A neutral Mg vacancy (next to 3 Au, 1 Mg and 12 Zn) in Mg3AuZn8 (space group Cm) (36-atom cell, from the pure elements) was studied in PET-OMAD-S (machine-learned potential), where its E_form equals 1.13 eV.
The (11-20) surface of Nb4B2SnGe (space group P-6m2) (6.5 Å film) was studied in DFT-PBEsol, where its DOS within ~0.2 eV of E_F equals 0.657 states/eV per atom.
monoclinic Ti2CPb (space group C2/m, no. 12) was studied in HSE12s, where its incompressibility equals 132 GPa.
orthorhombic CaCdCu4O6 (calcium cadmium copper oxide) (space group Pmm2, no. 25) was studied in OFR2 (remark: doubtful: it includes the strain energy of another functional's geometry), where its mixing energy relative to CaCu2O3 and CdCu2O3 in the Pmmn structure equals 1.547 meV per atom.
Within DFT-PBEsol, the Sn_Sb defect (5-fold site) in orthorhombic La2PtNi4Sb3 (lanthanum platinum nickel antimonide) (space group C222, no. 21) (1 in every 9 substituted) is found to have a DOS within ~0.4 eV of E_F of 0.719 states/eV per atom.
Within DFT-PBEsol, NaCl-type cerium antimonide is found to have a DOS within ~0.2 eV of E_F of 4.703 states/eV per atom, an average band velocity magnitude at E_F of 0.543 10⁵ m/s, a spin polarisation of the electronic states near the Fermi level of 88.02 % and a largest local magnetic moment (spin contribution) of 0.710 Bohr magnetons. In experiments on it, the ordered moment is 2 μB (magnetically ordered phases, for Ce, quoted from earlier experiments).
The (100) surface of tetragonal YPt3As (yttrium platinum arsenide) (space group I4mm, no. 107) (8.0 Å thick) was studied in HISS, where its WF equals 4.00 eV.
The (101) surface of CuAu-type NbIr (6.9 Å thick) was studied in r²SCAN+SOC (remark: doubtful: the cells may differ in a second way, such as a distortion that only some of them made, so their differences needn't come from the stated change), where its WF equals 4.43 eV.
The Bi_Hf defect (site 1 of 3) in monoclinic Hf3SnO8 (hafnium tin oxide) (space group P2, no. 3) (1 in every 6 substituted) was studied in DFT-HSE06, where its computed largest energy gap near the Fermi level equals 2.499 eV, its computed ε(lowest unoccupied) − ε(highest occupied) equals 0.778 eV, its net spin magnetization integrated over the cell equals 1 Bohr magnetons and its largest local magnetic moment (spin contribution) equals 0.168 Bohr magnetons.
Al substituting for Co in Cr2Co (space group I4/mmm) (1 in 9) was studied in DFT (LDA) (remark: doubtful: it includes the strain energy of another functional's geometry), where its substitution energy equals 0.09 eV.
Within SG4, the neutral V_Ti defect (site 3 of 3) in hexagonal HfTi6SiC4 (space group P-6m2, no. 187) (periodic cell with 48 atoms) is found to have a DOS within ~0.4 eV of E_F of 0.466 states/eV per atom.
The Se_Ir defect in rutile-type iridium oxide (dopant: Se, 6.25%) was studied in BEEF-vdW, where its DOS within ~0.4 eV of E_F equals 0.513 states/eV per atom.
Within DFT-HSE06, the (10-10) surface of trigonal MnNi3Ga2 intermetallic (space group P-3m1, no. 164) (10.5 Å thick) (remark: doubtful: it includes the strain energy of another functional's geometry) is found to have a surface energy of 1.74 J/m².
Within PBEsol+DMFT, the (100) surface of monoclinic TiAgIn intermetallic (space group C2/m, no. 12) (21.4 Å thick) is found to have a maximum dynamically screened moment of a d shell in the paramagnetic state of 0.821 Bohr magnetons, a maximum short-time (τ = 0) d-shell moment of 1.812 Bohr magnetons and a quasiparticle mass enhancement factor m*/m_b of 1.675.
Hf substituting for Ta in GdTaO4 (space group P2/c) (25% Hf) was studied in DFT-r2SCAN, where its computed largest energy gap near the Fermi level equals 4.327 eV and its computed ε(lowest unoccupied) − ε(highest occupied) equals 0.000 eV.
Within DFT (LDA), the (0001) surface of Ni2AuSn2Sb2 (space group R-3m) (8.8 Å film) is found to have a DOS within ~0.2 eV of E_F of 0.644 states/eV per atom.